When zirconium niobium carbide (ZrNb2C3) in P-3m1 is calculated with DFT-PBEsol, the average volume per atom is 11.5 Å^3/atom.

When β-Pt2Si is calculated with DFT-PBEsol (remark: without LO-TO splitting), the highest optical phonon frequency at Γ is 389 cm⁻¹.

When rock-salt SSr in Fm-3m (under uniaxial strain of +2.4% in the [111] direction) is calculated with PET-MAD-S 1.6+D3(BJ) (machine-learned potential), the strain energy is 3.321 meV atom⁻¹ and the uniaxial stress σ (positive in tension) is 1.675 GPa.

We ran PET-OMat-S (machine-learned potential) on B2GaN2P in P3m1 and found that its GH is 53.35 GPa, its aggregate Young's modulus Y (VRH) is 145.7 GPa, its elastic tensor component C11 is 256.9 GPa, its elastic tensor component C12 is 167.9 GPa, its elastic tensor component C13 is 79.94 GPa and its elastic tensor component C33 is 473.2 GPa.

We ran DFT-r2SCAN on TaNbMoC2 in R3m (remark: without LO-TO splitting) and found that its highest optical phonon frequency at Γ is 625 cm⁻¹.

When HfNbCN in P3m1 is calculated with DFT (LDA), the ΔEf is -1.32 eV per atom.

When yttrium scandium aluminum nitride (YScAlN3) in P3m1 is calculated with DFT-PBEsol (remark: doubtful: the gap is so narrow that the bands may be inverted), the conduction-band effective mass is 0.27 m₀.

When intermetallic ZnCu in P63/mmc is calculated with DFT-r2SCAN, the phonon contribution to the basal-plane electrical resistivity at room temperature is 4.143 μΩ-cm, the phonon-induced electrical resistivity in the c direction at room temperature is 3.445 μΩ-cm, the electron-phonon coupling constant λ is 0.281 and the conduction-electron mean free path at room temperature is 19.97 nm. As measured, ZnCu (Pm-3m) has a resistivity of 5 μΩ cm.

When wurtzite GaP in P63mc is calculated with DFT-PBEsol, the wavenumber of the lowest-lying optical phonon at the Brillouin zone centre (negative if imaginary) is 73.22 cm⁻¹, the lattice thermal conductivity (κxx + κyy + κzz)/3 at room temperature is 107.7 W m⁻¹ K⁻¹, the phonon thermal conductivity κph in the plane normal to c at room temperature is 109.9 W m⁻¹ K⁻¹, the c-axis phonon thermal conductivity κph at room temperature is 103.2 W m⁻¹ K⁻¹ and the direction-averaged lattice contribution to the thermal conductivity at room temperature with every element isotopically pure is 119.3 W m⁻¹ K⁻¹. Measurements on GaP (F-43m) find a thermal conductivity of 75.2 W/(m K) (300 K). Measurements on GaP (zincblende, F-43m) find a thermal conductivity of 110 W/(m K) (298 K).

When titanium boride (TiB2) in P6/mmm (constrained to the VB2 lattice) is calculated with DFT-PBE, the electronic density of states near the Fermi level (within about 0.2 eV) is 0.099 states/eV per atom.

We ran PET-MAD-S 1.6 (machine-learned potential) on cubic AlAs (under uniaxial strain of +1.5% in the [111] direction) and found that its average volume per atom is 23.1 Å^3/atom. In experiments on unstrained AlAs (F-43m), the volume is 22.67 Å³/atom (diffraction).

We ran DFT-PBEsol on L21 AlNbRu2 (P = 9 GPa) (remark: without LO-TO splitting) and found that its highest optical phonon frequency at Γ is 328 cm⁻¹.

We ran DFT-PBEsol on cubic CdF2 and found that its theoretical minimum direct band gap is 3.384 eV. Experimentally, it has a smallest direct gap of 8.4 eV.

We ran MS2 on AsB4PSb2 in I-42m (remark: doubtful) and found that its conduction-band effective mass is 0.33 m₀.

When SrCAs2 in R-3m is calculated with DFT-PBEsol (remark: doubtful), the ⟨ε∞⟩ is 9.605 and the mean long-wavelength refractive index is 3.099.

We ran RPBE on InAlPAs in Pmm2 and found that its conduction-band effective mass is 0.08 m₀.